Calculated properties

At the DFT (PBEsol) level, Sr2TiSnO6 in I4/m (+2.4% biaxial strain in the (001) plane) shows a calculated bandgap energy of 2.7 eV.
At the PBE+U level, orthorhombic BaTiO₃ shows a calculated bandgap energy of 2.7 eV. When BaTiO3 (perovskite) is measured, the band gap is 3.2 eV (approximate, undoped).
According to hybrid DFT (HSE06), monoclinic Sc₄O₃S₃ in P2/m (at p = 16 GPa) (remark: doubtful: the result may owe much to the strain of another method's geometry) has a calculated bandgap energy of 0.0 eV.
According to TPSS, CsCl-type ScRu (at p = 6 GPa) has a calculated bandgap energy of 0.0 eV.
At the DFT (PBEsol) level, orthorhombic ordered Sn₀.₃₇₅Ge₀.₃₇₅Si₀.₂₅ in Pmm2 shows a calculated bandgap energy of 0.0 eV.
At the DFT-LDA level, tetragonal LiInO₂ in P4/mmm (at p = 15 GPa) shows a calculated bandgap energy of 0.0 eV. Experimentally, LiInO2 (tetragonal, I41/amd) at ambient pressure has a band gap of 4.0 eV (powder, UV-vis diffuse reflectance).
According to HSE03, rutile GeO₂ in P4₂/mnm has a calculated bandgap energy of 3.1 eV. Experiment gives GeO2 (P42/mnm) a band gap of 4.6 eV (rutile, single crystal, spectroscopic ellipsometry).
At the DFT (PBE) level, CaCu3Ti4O12 in Im-3 (+0.75% biaxial strain in the (001) plane) (remark: doubtful) shows a calculated bandgap energy of 0.0 eV. Experiment gives unstrained CaCu3Ti4O12 (Im-3) a band gap of 2.0 eV (photocatalyst sample).
According to DFT-LDA, trigonal Hf₂TiTe₆ in P-3m1 has a calculated bandgap energy of 0.0 eV.
At the hybrid DFT (HSE06) level, a free-standing 2D crystal of TiSSe shows a calculated bandgap energy of 0.0 eV.
According to DFT (PBE), tetragonal ScYAl₂N₄ in P4/mmm (in the ScInAl₂N₄ lattice) has a calculated bandgap energy of 0.3 eV.
According to rSCAN, tetragonal PbCdSTe in P4/mmm has a calculated bandgap energy of 0.0 eV.
According to DFT-LDA, trigonal AlBN₂ in P3m1 (at p = 2 GPa) has a calculated bandgap energy of 4.0 eV.
At the DFT (PBE) level, a free-standing 2D crystal of MnClI (remark: not the ground state) shows a calculated bandgap energy of 1.0 eV.
According to DFT (PBEsol), monoclinic Ga₂Al₃P₂As₃ in Cm has a calculated bandgap energy of 1.3 eV.
According to WC, a free-standing 2D crystal of MoReS₂Se₂ (uniaxially strained in-plane by +1.5%, normal to a shortest lattice vector) has a calculated bandgap energy of 0.0 eV.
At the HSE06@PBE level, orthorhombic Sb₂Te₃ in Pnma shows a calculated bandgap energy of 0.7 eV. In the lab, Sb2Te3 (R-3m) shows a band gap of 0.28 eV.
At the GW (G0W0@PBE) level, fluorite CaF₂ ((001) plane strained biaxially by -1.2%) shows a calculated bandgap energy of 10.7 eV. As measured, unstrained CaF2 (Fm-3m) has an optical gap of 11.2 eV (VUV reflectance).
At the PBE0 level, monoclinic GaAl₆P₇ in Cm ((010) plane strained biaxially by -3%) shows a calculated bandgap energy of 2.4 eV.
At the GW (G0W0@LDA) level, BN in F-43m (-1% biaxial strain in the (001) plane) shows a calculated bandgap energy of 6.2 eV. Measurements on unstrained BN (cubic, F-43m) find a band gap of 6.0 eV.
At the DFT (PBE) level, tetragonal NbVZn₆ in P4/mmm (+3% (001) biaxial strain, out-of-plane dimension fixed) shows a calculated bandgap energy of 0.0 eV.
At the mBJ level, tetragonal ordered GaP₀.₆As₀.₄ in I-4m2 shows a calculated bandgap energy of 2.0 eV. Experimentally, GaP0.6As0.4 (alloy, F-43m) has a band gap of 2.1 eV (300 K).
According to HSEsol, orthorhombic ordered WSe₁.₅Te₀.₅ in Imm2 (Imm2 chemical order, 36% hetero-pairs) has a calculated bandgap energy of 1.3 eV.
At the HSE06@PBE level, monoclinic InSe in C2/m shows a calculated bandgap energy of 1.1 eV. Experiment gives InSe (phase not stated) a band gap of 1.2 eV (approximate).
At the GW (G0W0@PBE) level, zinc-blende CdS shows a calculated bandgap energy of 2.2 eV. Experiment gives it a band gap of 2.4 eV (sphalerite).
According to r2SCAN+rVV10, monoclinic Cd₃Bi₂S₂Cl₈ in C2/m has a calculated bandgap energy of 3.0 eV.
At the HSE06@PBE level, monoclinic GaAl₂BAs₄ in Cm (uniaxial [100] strain of +1.6%) shows a calculated bandgap energy of 0.9 eV.
At the GW (G0W0@PBE) level, rock-salt RbCl in Fm-3m ((001) plane strained biaxially by +1.5%) shows a calculated bandgap energy of 7.7 eV. Experiment gives unstrained RbCl (NaCl type, Fm-3m) a band gap of 8.2 eV.
At the GW (G0W0@PBE) level, Ge3Si in R3m shows a calculated bandgap energy of 0.8 eV.
According to r2SCAN+D4, cubic KCaF₃ has a calculated bandgap energy of 7.1 eV. In experiments on KCaF3 (Pnma), the band gap is 10.86 eV.
At the HSEsol level, double perovskite Ba₂CdOsO₆ shows a calculated bandgap energy of 0.0 eV.
At the PBE0@PBE level, monoclinic ZnGaS₂Cl in P2/m shows a calculated bandgap energy of 2.5 eV.